First-principles data

With GGA-PBEsol, we obtain for perovskite potassium magnesium hydride (under biaxial strain of -0.75% in the (001) plane) a lowest zone-centre optic mode frequency (negative when imaginary) of 191.6 cm-1.

With DFT-LDA, we obtain for TaW$_3$ (Fm$\bar{3}$m) a lattice constant a of 6.311 angstrom, a calculated density of 19.36 g cm⁻³ and an average nearest-neighbour interatomic distance of 2.733 angstrom.

Calculations on ZrTaVSi$_6$ (P2) (uniaxially strained by -0.75% along [010]) with r²SCAN yield an electronic density of states near the Fermi level (within about 0.2 eV) of 0.246 states/eV per atom, an elastic strain energy of 1.137 meV per atom and an axial stress under uniaxial loading (tensile positive) of -3.228 GPa.

Calculations on Hf$_3$Zr$_3$N$_4$O$_6$ (Cm) with r²SCAN yield a lattice constant a of 10.51 angstrom, a length of lattice vector b of 4.040 angstrom, a lattice parameter c of 10.58 angstrom, a calculated density of 7.107 g cm⁻³, an average nearest-neighbour interatomic distance of 2.075 angstrom and a conventional-cell β of 90.04 °.

Calculations on cesium sodium yttrium chloride (Fm$\bar{3}$m) with GGA-PBEsol (remark: doubtful) yield a m$_h$* (harmonic average over directions) of 1.754 m₀.

Calculations on In$_2$TeSe (P6$_3$mc) with rSCAN yield an average electron effective mass of 0.10 m₀.

With LDA (VWN), we obtain for SnSi3O8 (C2/m) an average electron effective mass of 0.39 m₀.

Calculations on PtNi$_3$GeSi$_3$ (Pm) with GGA-PBE yield a cell volume per atom of 13.5 Å³ per atom.

With PET-MAD-S 1.6+D3(BJ) (machine-learned potential), we obtain for Al$_4$Se$_3$S (P3m1) a cell volume per atom of 24.1 Å³ per atom.

Calculations on Sb4Te2Se (R-3m) with GGA-PBEsol yield a calculated energy gap of 0.00 eV.

Calculations on AuAl$_3$ (Fm$\bar{3}$m) with PBE+D3(BJ) (remark: doubtful) yield an electronic density of states near the Fermi level (within about 0.2 eV) of 0.321 states/eV per atom.

With PET-OMat-S (machine-learned potential), we obtain for antiperovskite Y$_3$InC (under biaxial strain of +1.2% in the (110) plane) an elastic strain energy of 3.744 meV per atom and a ⟨σ$_∥$⟩ (tension positive) of 2.070 GPa.

With PBE+rVV10L, we obtain for TaNbP$_2$ (P$\bar{6}$m2) (external pressure of 16 GPa) a cell volume per atom of 14.8 Å³ per atom.

Calculations on CoCu (P-6m2) (+2% uniaxial strain along [11-20], other dimensions held) with GGA-PBEsol yield a calculated energy gap of 0.00 eV.

Calculations on Co$_3$Ni$_4$Cu$_3$ (P3m1) (under biaxial strain of -2% in the (0001) plane) with GGA-PBEsol yield a calculated energy gap of 0.00 eV.

With LAK, we obtain for CdZnO$_2$ (P3m1) (under biaxial strain of +4.5% in the (0001) plane) a calculated energy gap of 0.51 eV.

Calculations on ferroferric oxide (F$\bar{4}$3m) with GGA-PBEsol yield a G$_H$ of 51.03 GPa, a Young's modulus (Voigt–Reuss–Hill average) of 137.0 GPa, a maximum atom-resolved spin moment of 3.412 μ_B, a ν$_{VRH}$ of 0.343, an aggregate compressional wave velocity V$_P$ of 6.321 km/s and a speed of sound (shear waves, polycrystal) of 3.091 km/s. Measurements on Fe3O4 (Fd-3m) find an ordered moment of 3.82 μB (single crystal, for Fe, 298 K, A (tetrahedral) site, 1.2% Ti, room temperature uncertain). Measurements on Fe3O4 (cubic, Fd-3m) find a Young's modulus of 230 GPa (polycrystal, 293 K). Measurements on Fe3O4 (magnetite, Fd-3m) find a Poisson's ratio of 0.26 (isotropic mean value for mineral) and a longitudinal speed of sound of 7400 m/s, or 7.4 km/s (average over directions). Measurements on Fe3O4 (magnetite, inverse spinel, Fd-3m) find a shear modulus of 60.3 GPa (single crystal, VRH average from single-crystal constants, GHz ultrasonic interferometry) and a transverse speed of sound of 3407 m/s (single crystal, isotropic average from single-crystal constants, GHz ultrasonic interferometry).

With GGA-PBEsol, we obtain for GeSi$_5$N$_8$ (Pm) (under biaxial strain of -3.6% in the (100) plane) (remark: without LO-TO splitting) a top zone-centre optical mode of 1092 cm-1.

With r²SCAN, we obtain for wurtzite zinc(II) oxide (P6$_3$mc) a calculated energy gap of 1.22 eV. As measured, it has a band gap of 3.37 eV (300 K).

With HSE, we obtain for lead(II) selenide (Cmcm) a calculated energy gap of 1.25 eV. Experimentally, PbSe (rocksalt, Fm-3m) has a band gap of 0.18 eV (82 K, optical absorption).

Calculations on In$_3$AlO$_6$ (Cm) with r2SCAN+D3(BJ)-ATM (remark: doubtful: it includes the strain energy of another functional's geometry) yield a formation energy from the elements of -2.08 eV/atom.

Calculations on ScAl$_3$O$_6$ (P$\bar{3}$m1) (external pressure of 8 GPa) with rigid-ion Morse (force field) yield a cell volume per atom of 9.2 Å³ per atom.

Calculations on RbKS$_3$ (Cmc2$_1$) (uniaxial [001] strain of +3%, laterally clamped) with GGA-PBEsol yield an average nearest-neighbour interatomic distance of 2.537 angstrom, a shortest K–neighbor distance in the first coordination shell of 3.104 angstrom and a largest K–ligand distance in the first coordination shell of 3.732 angstrom.

Calculations on BaAg$_2$Pb (R$\bar{3}$m) (uniaxially strained by -3% along [0001]) with GGA-PBEsol (remark: doubtful) yield an elastic strain energy of 3.042 meV per atom.

With PBE+D3(BJ), we obtain for TaNF (P3m1) an electronic density of states near the Fermi level (within about 0.2 eV) of 0.831 states/eV per atom and a Fermi velocity averaged over the Fermi surface of 2.227 10⁵ m/s.

With PET-OMat-S (machine-learned potential), we obtain for Au$_3$Ag$_3$In$_2$ (P$\bar{6}$m2) a formation energy from the elements of -0.12 eV/atom.

With WC, we obtain for a two-dimensional crystal of germanium phosphide (in-plane ε$_{xx}$ = ε$_{yy}$ = +0.75%) an E$_{vac}$ − E$_{VBM}$ of 5.67 eV.

Calculations on WMoSe$_4$ (P$\bar{6}$m2) (under biaxial strain of +0.75% in the (0001) plane) with DFT-LDA yield a calculated energy gap of 0.73 eV. Experimentally, Mo0.5W0.5Se2 (monolayer, P63/mmc) has an optical gap of 1.65 eV (monolayer, 12 K, photoluminescence).

Calculations on MgAuP (P-62m) with DFT-LDA yield a bulk modulus B$_0$ of 110 GPa.

With r²SCAN, we obtain for ZrTi2Nb2N5 (R3m) (-3.6% uniaxial strain along [0001], other dimensions held) (remark: doubtful: the k-mesh, or the interpolation on it, may be too coarse) an electronic density of states near the Fermi level (within about 0.2 eV) of 0.406 states/eV per atom.

Calculations on WMoC2 (P63/mmc) (-1.5% biaxial strain in the (0001) plane) with DFT-LDA yield an electronic density of states near the Fermi level (within about 0.2 eV) of 0.271 states/eV per atom.

Calculations on CdPb$_5$S$_6$ (Cmm2) with vdW-DF-cx (remark: doubtful: it includes the strain energy of another functional's geometry) yield a formation energy from the elements of -0.52 eV/atom.